Calculated properties

compound & symmetry & system & method & remark & result & observed \\
\hline
Pd2Ni2GeSi3 & Pm & +3% biaxial strain in the (001) plane & AM05 & - & average DOS within approximately ±0.2 eV of the Fermi level 0.276 states/eV per atom; E_strained − E_unstrained 15.12 meV/atom; avg. in-plane stress (+ = tension) 5.958 GPa & - \\
niobium vanadium nitride Nb2VN3 & Immm & at 4.5 GPa & WC & - & average DOS within approximately ±0.2 eV of the Fermi level 0.590 states/eV per atom; near-EF spin polarization 15.62 %; maximum local spin moment 0.756 Bohr magnetons & - \\
Fe2CoGa & P4/mmm & - & PET-OMat-S (machine-learned potential) & - & lowest Γ-point phonon frequency excluding acoustic modes (imaginary reported as negative) 155.8 1/cm & - \\
TiSiC2 & Cm & -1.6% biaxial strain in the (001) plane & HSEsol & - & calculated band gap 1.70 eV & - \\
GaB2N2Sb & Cm & - & rVV10 & - & average nearest-neighbor distance at the 2-coordinate Ga site 2.315 Å & - \\
NiAs-type NiBi & - & +1.6% biaxial strain in the (11-20) plane & WC & - & average DOS within approximately ±0.2 eV of the Fermi level 0.635 states/eV per atom & - \\
BaSrZr2O6 & P4/mmm & +0.8% uniaxial strain along [001] & GGA-PBEsol & - & E_strained − E_unstrained 0.781 meV/atom; σ (uniaxial, tension positive) 2.319 GPa & - \\
Sn4C9Si3 & P3m1 & - & BLYP & - & average DOS within approximately ±0.4 eV of the Fermi level 0.158 states/eV per atom & - \\
hafnium iron aluminum antimonide HfFe2AlSb & P4mm & on the lattice of HfFe2InSb & GGA-PBE & - & average DOS within approximately ±0.4 eV of the Fermi level 0.729 states/eV per atom; maximum local spin moment 2.628 Bohr magnetons & - \\
Zn5S4Se & Cm & - & MACE-MPA-0 (machine-learned potential) & without LO-TO splitting & highest phonon wavenumber at q = 0 (without LO–TO splitting) 307 1/cm & - \\
awaruite (Ni3Fe) & - & -1.2% biaxial strain in the (001) plane & AM05 & - & net magnetization 1.18 Bohr magnetons per atom & unstrained Ni3Fe (Cu3Au type, Pm-3m): saturation moment per atom 1.2 μB (ordered, approximate) \\
C & Fmmm & -1% uniaxial strain along [100] & optB88-vdW & - & calculated band gap 0.00 eV & unstrained C (diamond, Fd-3m): band gap 5.6 eV (300 K) \\
K3Cl2I & P-6m2 & at 4 GPa & GGA-PBEsol & - & reciprocal of the direction-averaged inverse hole effective mass 0.790 mₑ & - \\
cobalt nickel silicide Co4NiSi10 & Immm & - & DFT-LDA & - & mean atomic volume 12.3 A^3/atom & - \\
SnSi2Ge3 & I-4m2 & - & GGA-PBEsol & - & calculated band gap 0.15 eV & - \\
scandium indium nitride ScInN2 & R-3m & - & PET-MAD-S 1.6 (machine-learned potential) & - & mean atomic volume 11.9 A^3/atom & - \\
Mo-Cr-Bi compound MoCrBi4 & C2 & +3% uniaxial strain along [001] & GGA-PBEsol & - & net magnetization 0.00 Bohr magnetons per atom & - \\
TaTi2VSi4 & Pmm2 & on the lattice of HfTi2VSi4 & GGA-PBE & - & average DOS within approximately ±0.2 eV of the Fermi level 0.658 states/eV per atom & - \\
hafnium tantalum tin sulfide HfTaSnS6 & P3m1 & - & GGA-PBE & - & calculated band gap 0.00 eV & - \\
rock-salt TiN & Fm-3m & +5.4% shear strain between [110] and [001] & GGA-PBE & - & ⟨dNN⟩ 2.125 Å; distance from nitrogen to the closest atom in its first coordination shell 2.125 Å; longest N–neighbour distance in the first coordination sphere 2.125 Å & - \\
PbSnPCl & R3m & - & PET-OMat-S (machine-learned potential) & - & bulk modulus 26 GPa & - \\
tungsten ruthenium oxide WRuO4 & Cmmm & +2% biaxial strain in the (010) plane, other dimensions held & GGA-PBEsol & - & ⟨dNN⟩ 1.978 Å; distance from ruthenium to the closest atom in its first coordination shell 2.007 Å; longest Ru–neighbour distance in the first coordination sphere 2.057 Å & - \\
tungsten tantalum rhenium sulfide W2TaReS8 & P-6m2 & - & r2SCAN+D3(BJ) & - & mean atomic volume 18.3 A^3/atom & - \\
chromium iron boride CrFeB8 & P2/m & -2.4% biaxial strain in the (001) plane & GGA-PBEsol & - & mean atomic volume 6.9 A^3/atom & - \\
Zr3Sn & Fm-3m & on the lattice of Ti3Sn & GGA-PBEsol & without LO-TO splitting & highest phonon wavenumber at q = 0 (without LO–TO splitting) 247 1/cm & - \\
sodium gold silver phosphide NaAu2Ag2P4 & P-3m1 & - & DFT-LDA & - & density 7.014 g/cm3; ⟨dNN⟩ 2.382 Å; unit-cell edge length a 4.064 Å; c-axis lattice parameter 12.52 Å; average nearest-neighbor distance at the 4-coordinate Ag site 2.462 Å & - \\
Al2PAs & R3m & -0.5% biaxial strain in the (0001) plane & GFN1-xTB (tight binding) & - & E_strained − E_unstrained 0.498 meV/atom; avg. in-plane stress (+ = tension) -0.755 GPa & - \\
barium silver arsenide BaAgAs & P63/mmc & - & MACE-MPA-0 (machine-learned potential) & - & bulk modulus 42 GPa & - \\
MoTe2 & - & sheet, +4.5% uniaxial strain in its plane, at right angles to a shortest lattice vector & r²SCAN & - & E_strained − E_unstrained 17.39 meV/atom; uniaxial membrane stress (negative in compression) 3.260 N/m & - \\
W-Co compound W5Co & Cmmm & - & GGA-PBEsol & - & longest W–neighbour distance in the first coordination sphere 3.165 Å & - \\
Ti-Cd-Pb compound Ti2CdPb & Pmmm & +1.5% biaxial strain in the (001) plane & GGA-PBE & without LO-TO splitting & highest phonon wavenumber at q = 0 (without LO–TO splitting) 205 1/cm & - \\
rubidium iron sulfide RbFe2S3 & Cmcm & - & GGA-PBE & - & unit-cell edge length a 9.177 Å; unit-cell edge length b 11.57 Å; c-axis lattice parameter 5.175 Å; density 3.546 g/cm3; ⟨dNN⟩ 2.359 Å; distance from sulfur to the closest atom in its first coordination shell 2.134 Å & a = 9.22, b = 11.243, c = 5.445 Å (powder X-ray diffraction, on the paper's own axes) \\